| Compound | Space group | System | experimental value | Method | Remark | Result |
|---|---|---|---|---|---|---|
| Y2GeSiO7 | Cm | -1.5% uniaxial strain along [001] | - | SevenNet-l3i5+D3(BJ) (machine-learned potential) | - | cell volume per atom 14 A^3/atom |
| tetragonal BaCaTi2O6 | P4/mmm | -0.8% biaxial strain in the (110) plane | - | PBE | - | a-axis lattice constant 3.946 angstrom; lattice constant c 7.826 angstrom; ρ 5.030 g/cm3; avg. NN distance r_NN 2.107 angstrom; minimum distance from Ti to its nearest neighbors 1.893 angstrom; maximum distance from Ti to its first-shell neighbors 2.020 angstrom |
| orthorhombic MoW3S8 | Imm2 | - | - | PBE+D3(BJ) | doubtful | electron effective mass m* 0.55 m_0 |
| tetragonal LiLaBi2O7 | I-4m2 | - | - | PBE | doubtful | density of states N(E) averaged over approximately E_F ± 0.4 eV 0.110 states/eV per atom |
| Ge8SSe7 | Pm | +3% biaxial strain in the (001) plane | - | rev-vdW-DF2 | - | direction-averaged hole mass m_h (harmonic mean) 0.507 m_0; E(ε) − E(0) 10.93 meV/atom; mean in-plane stress (negative in compression) 2.388 GPa |
| tetragonal GeSiC2 | P-4m2 | - | - | GW (G0W0 from PBE) | - | calculated minimum direct energy gap 2.579 eV |
| orthorhombic CoB | Pnma | -2.25% biaxial strain in the (001) plane | CoB (Pnma): a = 5.25, b = 3.042, c = 3.956 Å (powder X-ray diffraction, on the paper's own axes); unstrained CoB (orthorhombic, Pnma): density 7.25 g/cm³ | PBEsol | - | a-axis lattice constant 4.964 angstrom; lattice parameter b 2.981 angstrom; lattice constant c 3.962 angstrom; ρ 7.902 g/cm3; avg. NN distance r_NN 1.938 angstrom; minimum distance from Co to its nearest neighbors 2.051 angstrom |
| rhombohedral Mg3Zn4O7 | R3m | +1% biaxial strain in the (11-20) plane | - | SevenNet-l3i5 (machine-learned potential) | - | E(ε) − E(0) 1.640 meV/atom; mean in-plane stress (negative in compression) 2.132 GPa |
| AlB3N4 | Pm | - | - | GFN1-xTB (tight binding) | doubtful | direction-averaged hole mass m_h (harmonic mean) 1.313 m_0 |
| trigonal Ga5AlN4As2 | P3m1 | - | - | TPSS | doubtful: it includes the strain energy of another functional's geometry | formation energy per atom -0.2 eV atom⁻¹ |
| 2H-MoTe2 | - | +1% uniaxial strain along [11-20] | unstrained MoTe2 (P63/mmc): highest zone-centre phonon 290 cm⁻¹ (micro-Raman) | rev-vdW-DF2 | without LO-TO splitting | maximum zone-center phonon frequency (no LO-TO splitting) 284 1/cm |
| tetragonal LiPt6Cd | P4/mmm | - | - | r²SCAN | - | cell volume per atom 15 A^3/atom |
| hexagonal SrNi5 | P6/mmm | - | - | PET-OMat-S (machine-learned potential) | - | lowest Γ-point phonon frequency excluding acoustic modes (imaginary reported as negative) 96.74 1/cm |
| Al2BN3 | - | sheet | - | r²SCAN | - | E_vac − E_CBM 1.8 eV |
| rhombohedral In2PAs | R3m | - | - | GFN1-xTB (tight binding) | without LO-TO splitting | maximum zone-center phonon frequency (no LO-TO splitting) 327 1/cm |
| GeSi3O8 | P-4 | +3% uniaxial strain along [100], other dimensions held | - | PBEsol | - | E(ε) − E(0) 2.818 meV/atom; axial stress under uniaxial loading (tensile positive) 2.346 GPa |